DFT results

r2SCAN run on Sr3CdO4 (Pm-3m) finished: density = 5.66 g/cc, decomposition energy (negative if stable) = 38 meV per atom
r2SCAN run on Ba2CaO3 (P-3m1) finished: bulk modulus B = 84 GPa
HSE06 run on Sr4CdO5 (I4/m) finished: computed E_g (direct) = 3.87 eV
r2SCAN run on ThNCl (thorium nitride chloride) (P4/nmm), (001) facet finished: specific surface energy = 0.24 J m⁻²
r2SCAN run on Ba4BiS2(011) slab (Cmcm) finished: vacuum work function = 2.13 eV
r2SCAN run on AgBSe2(102) slab (I-42d) finished: specific surface energy = 0.27 J m⁻²
r2SCAN run on TaNi5Zn2 (I4/mmm) finished: net spin moment = 0.00 Bohr magnetons per atom
r2SCAN+rVV10 run on orthorhombic palladium monogermanide finished: second-largest principal plasma energy ħω_p as a fraction of the largest = 0.99, solar absorption efficiency of a flat surface = 41 %, daylight transmittance at a film thickness of 10 nm = 20 %, plasmonic quality factor −ε_1/ε_2 at 633 nm = 0.00, optical reflectivity at a wavelength of 633 nm = 54 %, polarization-dependent reflectance difference (633 nm) = 8 points
HSE06 run on Ag2SnCl6 (R-3) finished: cell volume per atom = 29.5 Å³/atom
the Wannier-Mott model (on r2SCAN's masses and permittivity) run on normal spinel magnesium aluminium oxide finished: exciton binding energy in the hydrogenic Wannier model = 0.500 eV, Wannier-Mott exciton radius = 5.0 Å
r2SCAN+rVV10 run on PbSc2Te4 (C2/m) finished: density = 5.87 g/cc, decomposition energy (negative if stable) = 35 meV per atom, cohesive energy = 4.21 eV/atom
r2SCAN+rVV10 run on Sr2P2Se6 (P21/c) finished: cell volume per atom = 26.7 Å³/atom; vs measured: volume 26.68 Å³/atom (diffraction)